| Compound | Symmetry | System | experimental value | Theory | Remark | Highest zone-center phonon frequency [cm-1] |
|---|---|---|---|---|---|---|
| CuAu3 | Pm-3m | - | - | PET-OMat-S (machine-learned potential) | without LO-TO splitting | 152 |
| HfCrN2 | P-3m1 | - | - | SevenNet-l3i5 (machine-learned potential) | without LO-TO splitting | 376 |
| NiB (nickel monoboride) | Pm-3m, #221 | - | - | SevenNet-l3i5 (machine-learned potential) | without LO-TO splitting | 67 |
| Ga₂AlAs₂Sb | P3m1, #156 | - | - | r2SCAN | without LO-TO splitting | 335 |
| InPO₄ (indium orthophosphate) | I4₁/amd, #141 | - | - | PBEsol | without LO-TO splitting | 1026 |
| Fe₃CoPdNi | P4mm, #99 | - | - | EAM (force field) | doubtful: it relaxed to a cell whose proportions differ from the given one's by over 8%; without LO-TO splitting | 274 |
| Cs₂PtC₂ | P-3m1, #164 | - | highest zone-centre phonon = 1835 cm⁻¹ (powder, Raman) | PBE | without LO-TO splitting | 1778 |
| LuScTa2O8 | I-4 | - | - | MACE-MPA-0 (machine-learned potential) | without LO-TO splitting | 783 |
| TlPbI₃ (thallium lead triiodide) | Cmcm, #63 | shear strain of +4.5% between the [001] and [100] directions | - | r2SCAN | without LO-TO splitting | 105 |
| PCl₅ (phosphorus(V) chloride) | P2₁/c, #14 | - | - | PBE+D3(BJ) | without LO-TO splitting | 565 |
| HfNF | F-43m, #216 | - | - | PBE | without LO-TO splitting | 532 |
| MnBi | P63/mmc | - | - | r2SCAN | without LO-TO splitting | 214 |
| HgCd3S3Se | P3m1 | - | - | r2SCAN | without LO-TO splitting | 287 |
| ZrSiTe (zirconium silicon telluride) | P4/nmm, #129 | +0.5% (100) biaxial strain | - | PBE+D3(BJ) | without LO-TO splitting | 339 |
| Al₄PAs₃ | Pmm2, #25 | - | - | PBE | without LO-TO splitting | 404 |
| Ta₂WCN₂ | P-6m2, #187 | - | - | PET-OMat-S (machine-learned potential) | without LO-TO splitting | 684 |